fluorite-type barium chloride; SCAN; volume: 32.6 Å³ per atom; vs expt.: volume = 32.95 Å³/atom (diffraction)
MgBeSe2 (P3m1, trigonal); PET-OMAD-S (machine-learned potential); volume: 21.3 Å³ per atom
rutile magnesium fluoride, at p = 2 GPa; PBE+D3(BJ); volume: 10.8 Å³ per atom; vs expt.: MgF2 (P42/mnm) at ambient pressure: volume = 10.88 Å³/atom (diffraction)
cubic aluminum arsenide; DFT (LDA); volume: 22.4 Å³ per atom; vs expt.: volume = 22.67 Å³/atom (diffraction)
Li2O (Fm-3m), -3% biaxial strain in the (001) plane; DFT-PBEsol; volume: 7.6 Å³ per atom; vs expt.: unstrained Li2O (Fm-3m): volume = 8.22 Å³/atom (diffraction)
NaCl-type sodium bromide; DFT-PBE; volume: 27.5 Å³ per atom; vs expt.: volume = 26.64 Å³/atom (diffraction)
SnSi7 (P3m1); DFT-PBEsol; volume: 21.6 Å³ per atom
CuAl3 (I4/mmm, tetragonal); DFT-r2SCAN; volume: 14.7 Å³ per atom
rock-salt TlBr (Fm-3m); DFT (LDA); volume: 33.9 Å³ per atom; vs expt.: TlBr (Pm-3m): volume = 31.52 Å³/atom (diffraction)
6H-SiC (P63mc), +1.6% uniaxial strain along [0001]; MEAM (force field); volume: 10.5 Å³ per atom; vs expt.: unstrained SiC (6-layer polytype, P63mc): volume = 10.36 Å³/atom (diffraction)
rhombohedral LAO, at p = 2 GPa; SCAN; volume: 10.7 Å³ per atom; vs expt.: LaAlO3 (R-3c) at ambient pressure: volume = 10.85 Å³/atom (diffraction)
berndtite (tin(IV) sulfide) (P-3m1, trigonal), at p = 3 GPa; PET-OMat-S+D3(BJ) (machine-learned potential); volume: 20.8 Å³ per atom